Calculated properties

Calculations on Zn2Cd2Se2TeS [P3m1, trigonal] with r2SCAN meta-GGA yield a cell volume per atom of 26.3 A^3/atom. Calculations on Al2GaN3 [P3m1, trigonal] with PET-MAD-S 1.6 (machine-learned potential) yield a cell volume per atom of 10.7 A^3/atom. With PET-MAD-S 1.6 (machine-learned potential), we obtain for ZnMgTe2 [R3m, rhombohedral] (at 1 gigapascals) a cell volume per atom of 30.3 A^3/atom. With r²SCAN+D3(BJ), we obtain for tellurium [C2/m, monoclinic] (remark: doubtful: it relaxed to a cell whose proportions differ from the given one's by over 8%) a cell volume per atom of 31.9 A^3/atom. Measurements on Te (P3121) find a volume of 34.00 Å³/atom (diffraction). Calculations on MgZnCu [Imma] (+2.4% uniaxial strain along [100]) with DFT (PBE) yield a cell volume per atom of 15.6 A^3/atom. Calculations on Sn4Ge3C [P-43m, cubic] (at 4.5 gigapascals) with DFT (PBE) yield a cell volume per atom of 24.4 A^3/atom. With PET-OMat-S (machine-learned potential), we obtain for AlIn6P5As2 [R3m, rhombohedral] a cell volume per atom of 26.5 A^3/atom. With MACE-MPA-0 (machine-learned potential), we obtain for NbLi3O8 [I-42m, tetragonal] a cell volume per atom of 11.5 A^3/atom. Calculations on InNbO4 [Cmmm] (+1% biaxial strain in the (001) plane) with CHGNet 0.3.0 (machine-learned potential) yield a cell volume per atom of 13.0 A^3/atom. In the lab, unstrained InNbO4 (P2/c) shows a volume of 11.96 Å³/atom (diffraction). Calculations on GePb3 [P-4m2] with DFT (PBE) yield a cell volume per atom of 38.5 A^3/atom. With rev-vdW-DF2, we obtain for NbMoS2Se2 [P-6m2] (+3% biaxial strain in the (0001) plane) a cell volume per atom of 20.7 A^3/atom. With RPBE, we obtain for Mg2CdSe3 [P-3m1, trigonal] a cell volume per atom of 22.8 A^3/atom. Calculations on BiLi2AsO6 [P4/m, tetragonal] (at 6 gigapascals) with DFT (PBE) yield a cell volume per atom of 11.0 A^3/atom. Calculations on Bi2S3 [R-3m] (-1% uniaxial strain along [11-20]) with CHGNet 0.3.0+D3(BJ) (machine-learned potential) yield a cell volume per atom of 25.2 A^3/atom. Measurements on unstrained Bi2S3 (Pnma) find a volume of 25.11 Å³/atom (diffraction). Calculations on CaBaO2 [P4/mmm, tetragonal] with rigid-ion Morse (force field) yield a cell volume per atom of 17.5 A^3/atom. Calculations on tin dioxide [C2/c, monoclinic] with DFT (PBE) yield a cell volume per atom of 17.3 A^3/atom. In the lab, SnO2 (P42/mnm) shows a volume of 11.97 Å³/atom (diffraction). With PET-OMAD-S (machine-learned potential), we obtain for GaSc2BiN4 [C2/m, monoclinic] a cell volume per atom of 12.2 A^3/atom. With PET-MAD-S 1.6 (machine-learned potential), we obtain for NbTaLiNaO6 [R3, rhombohedral] (uniaxial strain ε = +0.5% along [1-100]) a cell volume per atom of 11.4 A^3/atom. Calculations on Ga2Ca [P6_3/mmc, hexagonal] with r2SCAN meta-GGA yield a cell volume per atom of 21.0 A^3/atom. With SevenNet-0 (machine-learned potential), we obtain for TaTiC2 [R-3m, rhombohedral] (uniaxial strain ε = -0.8% along [1-100]) a cell volume per atom of 10.7 A^3/atom. With DFT (PBEsol), we obtain for Si2GeO6 [C222, orthorhombic] (-0.8% isotropic strain within the (001) plane) a cell volume per atom of 14.6 A^3/atom. With DFT (PBEsol), we obtain for BiMg14LiO16 [P4/mmm, tetragonal] a cell volume per atom of 9.9 A^3/atom. With rev-vdW-DF2, we obtain for SnMgO2 [P4/nmm] a cell volume per atom of 17.4 A^3/atom. Calculations on CuMg5O6 [P2/m, monoclinic] with DFT (PBE) yield a cell volume per atom of 9.6 A^3/atom.